DFT results

## Mg3Al2Si3O12 (Ia-3d)
DFT-PBE results
remark: the highest polar mode's
transverse optical phonon frequency at the Γ point: 930 1/cm

## KInSe2 (C2/c)
HSE06+D3 results
remark: it relaxed far from the starting structure
average volume per atom: 29.6 Å³/atom
lab value: volume = 31.17 Å³/atom (diffraction)

## aragonite calcium carbonate (#62)
DFT-PBEsol results
remark: of the electrons alone, at long wavelengths
refr. index: 1.72
birefringence Δn: 0.176
lab value: refractive index = 1.633 (aragonite, single crystal, at 589 nm, mean of principal indices), size of the birefringence = 0.155 (aragonite, at 589 nm)

## layered caesium antimony iodide
MS2 results
cell parameter a: 8.523 Å
c lattice constant: 10.502 Å
lab value: a = 8.46, c = 10.398 Å (diffraction)

## green phase BaDy2CuO5
r2SCAN+D4, with PBEsol+U's ε∞ results
static ε_r: 18.0
lab value: static permittivity = 14.9 (ceramic, microwave frequency)

## siderite (iron(II) carbonate), lattice parameters and atomic positions from r2SCAN+U
DFT-HSE06 results
remark: on the structure from r²SCAN+U
electronic dielectric constant: 3.19

## AlB2-type uranium diboride
r2SCAN-L results
average volume per atom: 11.2 Å³/atom
lab value: volume = 11.28 Å³/atom (diffraction)

## monoclinic molybdenum(V) fluoride (MoF5) (#12)
vdW-DF3-opt2 results
E_form: -2.56 eV/atom
lab value: formation enthalpy = -1387.4 kJ/mol, or -2.3966 eV/atom (monoclinic, 298 K)

## caesium bismuth bromide perovskite
DFT (LDA) results
cell parameter a: 7.688 Å
c lattice constant: 9.591 Å
lab value: a = 7.98, c = 9.87 Å (powder X-ray diffraction)

## Sr2YNbO6 (P21/c)
revPBE results
electronic dielectric constant: 4.55

## delta-molybdenum mononitride (#186)
vdW-DF2 results
E_form: -0.33 eV/atom
lab value: MoN (phase not stated): formation enthalpy = -70 kJ/mol

## CsLu7Se11 (Cmce), on the r2SCAN+rVV10 structure
G0W0 from r2SCAN results
calculated minimum direct band gap: 2.94 eV